First-principles data

In3Ga3S2Se4 (Cm), -2.25% biaxial strain in the (001) plane | PBE+D3(BJ) | lattice constant a: 15.95 Å | lattice constant b: 3.753 Å | lattice constant c: 11.91 Å | density: 5.198 g/cm³ | mean distance to the nearest neighbour: 2.496 Å | shortest distance from Se to its first shell of neighbours: 2.481 Å
delta-NbN, constrained to the HfN lattice | PET-OMat-S (machine-learned potential) (remark: without LO-TO splitting) | top optical phonon: 284 cm⁻¹
Nb3CrN4 (C2/m) | MACE-MPA-0 (machine-learned potential) (remark: not the ground state) | bulk modulus: 260 GPa
SbRuO3 (R3c) | DFT-PBE | density of states within about 0.2 eV of the Fermi level: 0.462 states/eV per atom
AuAlO2 (P3m1) | PBE+D3(BJ) (remark: doubtful: it includes the strain energy of another functional's geometry) | energy of formation: -1.3 eV per atom
monoclinic ZrMo2O8 (C2/c), [100] axis strained uniaxially by +1% | SevenNet-0 (machine-learned potential) | energy relative to the unstrained cell: 0.286 meV/atom | uniaxial stress, positive in tension: 0.678 GPa
Mn2AlSb (P21), -1.6% (100) biaxial strain | DFT-PBE | lattice constant a: 5.004 Å | lattice constant b: 4.912 Å | lattice constant c: 4.864 Å | density: 7.183 g/cm³ | mean distance to the nearest neighbour: 2.523 Å | shortest distance from Mn to its first shell of neighbours: 2.506 Å
ordered Sc2IrIn0.5Al0.5 (Pmmm) | PW91 | volume: 19 Å³ per atom
BaPbSn2O6 (Amm2) | DFT-PBE | hole mass (harmonic mean over directions): 1.579 m_e
B6O (R-3m) | DFT-PBE (remark: doubtful: it includes the strain energy of another functional's geometry) | energy of formation: -0.7 eV per atom
ScGeSbS4 (Cmme) | DFT-PBE | density: 3.924 g/cm³ | mean distance to the nearest neighbour: 2.648 Å | lattice constant a: 7.559 Å | lattice constant b: 10.65 Å | lattice constant c: 7.726 Å | mean distance from the S site to its first shell of neighbours: 2.694 Å
RhAl3 (P-6m2) | DFT-PBEsol | density of states within about 0.2 eV of the Fermi level: 0.484 states/eV per atom
Mo5CrN6 (C2/m) | DFT-PBEsol | theoretical band gap: 0.0 eV
CdHgZnS3 (Imm2), [001]–[100] shear strain: +4.5% | DFT-PBE | hole mass (harmonic mean over directions): 0.212 m_e | energy relative to the unstrained cell: 4.291 meV/atom | shear stress: 1.268 GPa
cubic CoGe | DFT-PBEsol | lattice constant a: 4.575 Å | density: 9.123 g/cm³ | mean distance to the nearest neighbour: 2.365 Å | shortest distance from Ge to its first shell of neighbours: 2.365 Å | longest distance from Ge to its first shell of neighbours: 2.838 Å [expt.: a = 4.637 Å (cubic B20 (FeSi type), powder, earlier published value); CoGe (Ni3Sn4 type, C2/m): density = 8.24 g/cm³ (pycnometric)]
W3Re (Immm), [010] axis strained uniaxially by +1.6% | DFT-r2SCAN | theoretical band gap: 0.0 eV [expt.: unstrained W3Re (A15, Pm-3n): band gap = 0 eV (a metal, no gap)]